Calculated properties

According to EAM (force field), TiTaCo2Ni4 [Pmm2] has a mean atomic volume of 12 Å3/atom.
At the DFT (PBEsol) level, GdO2 [C2/m] shows a mean atomic volume of 13 Å3/atom.
According to DFT (PBEsol), Hf2NbZr3GeSi2 [Amm2] has a mean atomic volume of 19 Å3/atom.
According to DFT (r2SCAN), Cs2BeO2 [C2/m] has a mean atomic volume of 23 Å3/atom.
At the DFT (r2SCAN) level, SrMgPt2Sn [I-4m2] shows a mean atomic volume of 22 Å3/atom.
According to MS-B86bl, Nb2RhAl3 [P63/mmc] has a mean atomic volume of 15 Å3/atom.
According to DFT (r2SCAN), PbFCl-type lanthanum fluorosulfide has a mean atomic volume of 19 Å3/atom. When LaSF (P4/nmm) is measured, the volume is 19.09 Å³/atom (diffraction).
According to DFT (r2SCAN), AuCu2NiSn2 [C2/m] has a mean atomic volume of 16 Å3/atom.